Calculated properties

We ran rSCAN on YAlO2S in P4mm and found that its theoretical Eg (direct) is 4.012 eV. When hexagonal AlMoTi₂C₂ in P6₃mc is calculated with DFT (r2SCAN), the bulk resistivity at room temperature is 42.8 μΩ cm. When wurtzite BN (+0.75% shear, axes [112̄0] and [11̄00]) is calculated with HSE06+BSE, the Eb^exc of the direct-exciton ground state is 0.579 eV, the lowest dipole-allowed exciton energy is 9.408 eV and the refractive index at λ = 589 nm from the Bethe–Salpeter equation is 2.198. As measured, unstrained BN (hBN, P63/mmc) has an exciton binding energy of 149 meV (single crystal, optical absorption and cathodoluminescence). As measured, unstrained BN (phase not stated) has a refractive index of 2.117 (at 589 nm, 4-coordinate polymorph). When orthorhombic ScLuTe₂BrCl in Pmm2 is calculated with r2SCAN+D3(BJ), the mean atomic volume is 31.0 Å3/atom. We ran DFT-PBEsol on tetragonal Al₃Ni₂Pd in P4/mmm and found that its N(E) within ~0.2 eV of EF is 0.388 states/eV per atom, its ħω_p (directional average) is 6.974 eV, its Drude plasma frequency for light polarized in the basal plane is 7.178 eV, its free-carrier plasma energy in the c direction is 6.548 eV, its (ρλ)_avg over directions is 8.063 10⁻¹⁶ Ω m² and its basal-plane ρλ is 7.485 10⁻¹⁶ Ω m². When BeO in P42/mnm (+1% biaxial strain in the (110) plane) is calculated with DFT (r2SCAN), the mean atomic volume is 7.2 Å3/atom. Experiment gives unstrained BeO (P42/mnm) a volume of 6.97 Å³/atom (diffraction). When tetragonal Ta₃ZrSi₄Te₄ in I4mm is calculated with HSE06+D3(BJ), the N(E) within ~0.4 eV of EF is 0.309 states/eV per atom. When tetragonal AlBiPAs in P4̄m2 (at the lattice parameters of TlAlPAs) is calculated with DFT (r2SCAN), the mean nearest-neighbour distance is 2.445 angstrom and the average nearest-neighbor distance at the 4-coordinate Bi site is 2.730 angstrom.